Simulation summary

With DFT-r2SCAN, we obtain for Pt2Sn (1 0 0) in I4/mmm, No. 139 (film thickness 7.8 Å) a D(E) averaged from about 0.2 eV below to about 0.2 eV above EF of 0.545 states/eV per atom. With DFT-r2SCAN, we obtain for Al replacing Ge in MnGaGe in P4/nmm, No. 129 (1 in every 8 substituted) (remark: doubtful: the cells may be in different spin or electronic states, so their differences needn't come from the stated change) an energy of substitution of -0.04 eV. Calculations on the (001) surface of NbRu6Al5 in Immm (19.1 Å film) with SG4 yield a D(E) averaged from about 0.2 eV below to about 0.2 eV above EF of 0.733 states/eV per atom. With DFT-HSE06, we obtain for NaC2O2 in P21/c a calculated max. energy gap near EF of 4.081 eV and a calculated occupied-unoccupied gap of 4.081 eV. With DFT-PBEsol, we obtain for the (001) surface of TiCoGa2 in Cmcm (6.2 Å film) a D(E) averaged from about 0.2 eV below to about 0.2 eV above EF of 0.735 states/eV per atom. Calculations on LaPd2Sb2 (1 0 0) in P4/nmm, No. 129 (film thickness 4.6 Å) with MACE-MPA-0 (machine-learned potential) yield a surface energy σ of 0.64 J/m^2. Calculations on Rh replacing Pt in Sr2PtH4 in I4/mmm, No. 139 (1 in every 5 substituted) with DFT-r2SCAN yield a net magnetic moment of the simulation cell (spin only) of 1 μ_B. Calculations on Cd3Zn2Te5 in Cm, No. 8 with BEEF-vdW yield a calculated bandgap of 0.81 eV. In experiments on Zn0.40Cd0.60Te (alloy, F-43m), the band gap is 1.84 eV (film, 4.5 K, exciton photoluminescence plus binding energy).